When rhombohedral ordered CdSe0.2Te0.8 [R3m, No. 160] (-3% isotropic strain within the (0001) plane) is calculated with r2SCAN0, the computed minimum vertical band gap is 2.039 eV, the E_strain is 15.28 meV/atom and the average in-plane stress (tensile positive) is -2.487 GPa. Measurements on unstrained CdSe0.2Te0.8 (alloy, F-43m) find a band gap of 1.43 eV (photoluminescence).
When tetragonal Au4Si [I-42m, No. 121] (uniaxially strained by -3% along [110]) is calculated with PET-OMat-S (machine-learned potential) (remark: without LO-TO splitting), the ω_max(Γ) is 298 cm^-1.
We ran r2SCAN+D3(BJ) on triclinic Hg2SbI2 [P-1, No. 2] and found that its ΔEf is -0.4 eV per atom.
We ran DFT-r2SCAN on V4FeW3 [Im-3m] (remark: doubtful: the cells may be in different spin or electronic states, so their differences needn't come from the stated change) and found that its mixing enthalpy with respect to Pm-3m VW and Pm-3m VFe is 55.67 meV/atom.
When monoclinic ordered SrMgAuSi0.5Ge1.5 [C2, No. 5] is calculated with PET-OMat-S (machine-learned potential), the bulk modulus is 60 GPa.
We ran DFT-PBEsol on Ca2MgZnGa4Al2 [C222] and found that its ΔEf is -0.4 eV per atom.
We ran optPBE-vdW on triclinic Bi3AgS6 [P-1, No. 2] (uniaxially strained by +1.6% along [010]) and found that its E_strain is 1.206 meV/atom and its σ_uniaxial (tensile > 0) is 0.969 GPa.
We ran DFT-r2SCAN on tetragonal Lu2Y2O [P4/mmm, No. 123] and found that its phonon-limited in-plane resistivity ρab at 300 K is 80.77 μΩ-cm, its c-axis electron-phonon resistivity at 300 K is 82.10 μΩ-cm, its electron-phonon mass enhancement parameter λ is 0.755 and its electron mean free path (EMFP) at 300 K is 1.915 nm.